With DFT-r2SCAN, we obtain for alpha-PbO2-type O2Sn a me* of 0.21 m_0. Measurements on O2Sn (P42/mnm) find an electron mass of 0.3 m_e (density-of-states).
With DFT-r2SCAN, we obtain for BaCaO6Sr4 [P3m1] a me* of 0.80 m_0.
Calculations on OS2Sn3 [Cmcm] with r2SCAN+rVV10 yield a me* of 0.38 m_0.
Calculations on MgSc2Te2I4 [C2/m] with r2SCAN+rVV10 yield a me* of 0.82 m_0.
With DFT-r2SCAN, we obtain for Mg2O4Sn [R3m] a me* of 0.30 m_0.
With DFT-r2SCAN, we obtain for Tl3SbS3 [R3m] a me* of 0.84 m_0. In the lab, it shows an electron mass of 0.12 m_e (10 K, from exciton line shapes in wavelength-modulated reflection).
With DFT-r2SCAN, we obtain for TlAuCl4 [C2/c] a me* of 3.90 m_0.
With DFT-PBEsol, we obtain for MgNaP3Zn3 [R3m] a me* of 0.37 m_0.
Calculations on AuCuI2 [C2/m] with r2SCAN+rVV10 yield a me* of 0.39 m_0.
Calculations on SnI2 [C2/m] with r2SCAN+rVV10 yield a me* of 0.42 m_0.
Calculations on Bi2S8Zn5 [P-4m2] with r2SCAN+rVV10 yield a me* of 0.37 m_0.
Calculations on Al2Ga4O9 [C2/m] with DFT-r2SCAN yield a me* of 0.32 m_0.